crystal  space group  system  method  remark  work function [eV]  measured
cubic Li2Pt3B(001) surface  P4332  film 10.1 angstroms in thickness  LDA  -  4.6  -
ZrNi  -  (001) thin film, thickness ≈ 8 Å, Pt substituted for the outermost Ni  PBE  -  4.2  -
TiSnS2Se2  -  2D sheet  HSE06  doubtful  6.0  -
cubic CrSi(001) surface  P213  film 4.5 angstroms in thickness  PBEsol  -  4.7  CrSi (P213): work function = 3.47 eV (298 K)
rhombohedral SiC(11-20) surface  R-3m  film 13.9 angstroms in thickness  r2SCAN  -  4.9  SiC (phase not stated): work function = 3.5 eV (thermionic emission)
tetragonal LaPd2Si2(100) surface  I4/mmm  film 4.3 angstroms in thickness  PBE  -  3.9  -
Sn2Ge2H  -  2D sheet, H → F in the outermost H layer  PBEsol  -  7.2  -
face-centered tetragonal In(100) surface  -  film 3.8 angstroms in thickness  PBEsol  doubtful  3.8  In (I4/mmm): work function = 4.12 eV
HfZr  P-6m2  (11-20) surface, 4.8 Å film  PBEsol  -  3.4  -
orthorhombic CoAuSi2(010) surface  Pmn21  film 11.0 angstroms in thickness  PBE  -  4.8  -
monoclinic NbSnS2Se2  Cm  2D sheet, 1L  r²SCAN+rVV10  doubtful  5.4  -
1T-VTe2  -  2D sheet, 1L  r²SCAN+D3(BJ)  -  5.0  VTe2 (P-3m1): work function = 4.7 eV (film, 1 layer, (001) face, 300 K, synchrotron photoemission)
monoclinic InSn(010) surface  C2/m  film 5.7 angstroms in thickness  AM05  -  3.9  -
Ni  Fm-3m  (111) surface, 4.0 Å film  LDA  -  5.5  work function = 5.22 eV (fcc, single crystal, (111) face, thermionic emission)
hexagonal NbSeTe  P63mc  2D sheet, 2 ML  SCAN  doubtful  5.4  -
hexagonal ZrN(10-10) surface  P63/mmc  film 8.2 angstroms in thickness  PBEsol  -  4.0  ZrN (Fm-3m): work function = 3.9 eV